Calculated properties

| compound | space group | expt. | theory | average volume per atom [A^3/atom] |
|---|---|---|---|---|
| Rb₂PtI₆ | Fm-3m | volume = 39.20 Å³/atom (diffraction) | r2SCAN | 41 |
| MnHfF₆ | Fm-3m | - | r2SCAN+U | 17 |